Calculated properties

HSE06+D3(BJ) run on AsS2 (C2/m) finished: calculated minimum vertical band gap = 2.180 eV
HSE06+D3 run on AgCN (R3m) finished: calculated minimum vertical band gap = 5.221 eV
rVV10 run on beta-Y2Si2O7 (C2/m, No. 12), +1.5% biaxial strain in the (100) plane finished: calculated minimum vertical band gap = 4.538 eV
GW (G0W0@PBE) run on orthorhombic ordered In0.8Al0.2P0.2As0.8 (Imm2, No. 44), at 4.5 GPa finished: calculated minimum vertical band gap = 1.188 eV
HSE06 run on MgZnSe2 (R3m) finished: calculated minimum vertical band gap = 2.743 eV
HSE06 run on AgBiS2 (P-4m2), on the lattice of AgInS2 finished: calculated minimum vertical band gap = 0.826 eV
HSE06 run on cubic perovskite CsYbCl3 (Pm-3m, No. 221), +2.4% uniaxial strain along [110], other dimensions held finished: calculated minimum vertical band gap = 3.109 eV
r²SCAN+D3(BJ)-ATM run on pyrochlore Sc2Si2O7 (Fd-3m, No. 227) finished: calculated minimum vertical band gap = 4.389 eV
rVV10 run on monoclinic HgCN2 (P2_1/c, No. 14), +2.4% uniaxial strain along [001], other dimensions held finished: calculated minimum vertical band gap = 1.832 eV
HSE12 run on tetragonal ordered InP0.8Sb0.2 (I-4m2, No. 119) finished: calculated minimum vertical band gap = 0.962 eV
TPSSh run on monoclinic Ca2CN2Cl2 (C2/m, No. 12) finished: calculated minimum vertical band gap = 5.784 eV
SCAN+rVV10 run on hexagonal BiSeI (P6_3mc, No. 186) finished: calculated minimum vertical band gap = 1.702 eV [lab value: BiSeI (Pnma): smallest direct gap 1.39 eV (film, room-temperature photoluminescence peak)]
evGW@r²SCAN run on orthorhombic HfSn3O8 (Pmmm, No. 47) finished: calculated minimum vertical band gap = 4.085 eV
HSE06 run on orthorhombic ordered Ga0.75Al0.25As0.25Sb0.75 (Pmm2, No. 25) finished: calculated minimum vertical band gap = 0.976 eV
optB88-vdW run on Ba3Sr3As2PBr3 (Cm), +3.6% biaxial strain in the (010) plane, other dimensions held finished: calculated minimum vertical band gap = 1.374 eV
AM05 run on orthorhombic SiC (Imm2, No. 44), -0.8% biaxial strain in the (100) plane finished: calculated minimum vertical band gap = 1.633 eV [lab value: unstrained SiC (3C, F-43m): smallest direct gap 6.0 eV (298 K)]
HSE06 run on rhombohedral K2AlTlI6 (R3, No. 146), on the lattice of K2ScTlI6 finished: calculated minimum vertical band gap = 2.953 eV
SCAN run on orthorhombic ordered Sn0.5Si0.5O2 (Cmmm, No. 65), at 5 GPa finished: calculated minimum vertical band gap = 3.191 eV
HSE06+D3 run on HP1-SiS2 finished: calculated minimum vertical band gap = 4.527 eV
DD-r²SCANH run on monoclinic Ag2ZnSiSSe3 (Cm, No. 8), -1.6% biaxial strain in the (100) plane finished: calculated minimum vertical band gap = 2.029 eV
B3LYP run on monoclinic ordered Na0.5Cs0.5LaTe2 (P2/m, No. 10), on the lattice of NaLa2TlTe4 finished: calculated minimum vertical band gap = 2.692 eV
r²SCAN+D4 run on hexagonal NaBeAs (P6_3/mmc, No. 194) finished: calculated minimum vertical band gap = 2.080 eV
HSE06 run on CsKRb2Na4Te4 (I4mm) finished: calculated minimum vertical band gap = 2.792 eV
HSE06 run on rhombohedral InGeSbSe4 (R3m, No. 160), +2.25% shear strain between [11-20] and [0001] finished: calculated minimum vertical band gap = 0.259 eV
HSE06 run on tetragonal BiInO2S (P4mm, No. 99), on the lattice of BiGaO2S finished: calculated minimum vertical band gap = 4.093 eV
HSE06 run on rhombohedral CaCd2ZnSe4 (R3m, No. 160) finished: calculated minimum vertical band gap = 1.777 eV
v2-sregTM run on trigonal LiZnSBr (P3m1, No. 156) finished: calculated minimum vertical band gap = 2.773 eV
GW (G0W0@PBE) run on trigonal Ba2SrTe3 (P-3m1, No. 164) finished: calculated minimum vertical band gap = 3.234 eV
ωB97X run on Al8P5Sb3 (Pm) finished: calculated minimum vertical band gap = 5.291 eV
r2SCAN run on tetragonal Sr2LaAgF8 (I4/mmm, No. 139), on the lattice of Ca2LaAgF8 finished: calculated minimum vertical band gap = 4.105 eV
r²SCAN+D4 run on orthorhombic ordered In0.25Ga0.75As (Pmm2, No. 25) finished: calculated minimum vertical band gap = 0.650 eV [lab value: In0.25Ga0.75As (alloy, F-43m): band gap 1.18 eV (film, strained on GaAs, optical measurement)]
HSE06 run on stannite Cu2HgSnS4 finished: calculated minimum vertical band gap = 0.732 eV [lab value: band gap 0.9 eV (powder, diffuse reflectance)]